Computed values

[GW (G0W0 from PBE)] ordered Ga0.5Al0.5N in No. 156: calculated bandgap energy = 4.06 eV
[HSE06@PBE] CdMg2Ba3B3O9F3 in No. 146: calculated lowest direct band-gap energy E_dir = 5.286 eV
[PET-MAD-S 1.6 (machine-learned potential)] HfTiNb2N4 in Pmm2, -1.5% biaxial strain in the (001) plane: average volume per atom = 10.6 Å³ per atom
[DFT-LDA] wurtzite gallium(III) nitride: C33 = 403.3 GPa, C44 = 90.61 GPa, isotropic Poisson ratio (VRH) = 0.288, empirically estimated Vickers hardness = 16.00 GPa, longitudinal sound velocity vl (polycrystalline) = 7.678 km s⁻¹, transverse sound velocity vt of the polycrystalline aggregate = 4.186 km s⁻¹; vs experiment: C33 390 GPa (wurtzite, 298 K), C44 105 GPa (298 K), Poisson's ratio 0.23 (wurtzite), microindentation hardness 10.2 GPa (wurtzite), longitudinal speed of sound 7.8 km/s (from the single-crystal elastic constants), transverse speed of sound 4.444 km/s (single crystal, average of measured single-crystal elastic constants)